First-principles data

[HSE06] trigonal PdRb2C2 (space group P-3m1, no. 164): calculated electronic band gap = 2.39 eV [measured: optical gap 2.77 eV (at the absorption edge's inflection point, at an unstated temperature, by diffuse reflectance, on a powder)]
[PBE+D3(BJ)] InGaSeTe (space group P3m1): calculated electronic band gap = 0.32 eV
[WC] cubic ScYF6 (space group Fm-3m, no. 225): calculated electronic band gap = 6.83 eV
[revPBE] AgCd, (11-20) film, about 8 Å thick, with Au for the outermost Ag: calculated electronic band gap = 0.00 eV
[HSE06@PBE] monoclinic AlBN2 (space group Cm, no. 8), (010) surface, film 6.8 angstroms in thickness: calculated electronic band gap = 3.08 eV
[PBEsol+D3(BJ)] monoclinic ordered In0.5Al0.5As0.25P0.25Sb0.5 (space group Pm, no. 6): calculated electronic band gap = 0.00 eV
[HSE06] trigonal tellurium (space group P3221, no. 154), (10-11) surface, film 14.8 angstroms in thickness: calculated electronic band gap = 0.00 eV [measured: bulk Te (P3121): band gap 0.33 eV (0 K)]
[PBEsol] LiBC5 (space group Amm2), (010) surface, 3.8 Å film: calculated electronic band gap = 0.00 eV
[PBE] orthorhombic Al2CuTi (space group Imm2, no. 44), (100) surface, film 6.8 angstroms in thickness: calculated electronic band gap = 0.00 eV
[PBE0+D3(BJ)-ATM] cesium chloride, thin film exposing the (110) face, ≈14 Å thick, Cl → Br substitution at the outermost Cl sites: calculated electronic band gap = 5.80 eV
[PBE] monoclinic Si3CO8 (space group C2, no. 5): calculated electronic band gap = 5.98 eV
[PBEsol+SOC] hexagonal germanium dioxide, (0001) surface, film 17.1 angstroms in thickness: calculated electronic band gap = 3.38 eV [measured: bulk GeO2 (hexagonal, quartz type, P3121): band gap 6.6 eV]
[HSE06] monoclinic cesium chromium trichloride (space group C2/m, no. 12) (remark: not the ground state): calculated electronic band gap = 2.81 eV
[PBEsol+D3(BJ)] orthorhombic ordered In0.5Ga0.5P (space group Pmn21, no. 31), (100) surface, film 6.1 angstroms in thickness: calculated electronic band gap = 1.14 eV [measured: In0.5Ga0.5P (phase not stated): band gap 1.83 eV (p-type layer in tandem cell)]
[PBEsol] orthorhombic Nb2TaC3 (space group Immm, no. 71), (001) surface, film 9.5 angstroms in thickness: calculated electronic band gap = 0.00 eV
[PBEsol] monoclinic HgP4 (space group P21/c, no. 14), (010) surface, film 15.6 angstroms in thickness: calculated electronic band gap = 0.41 eV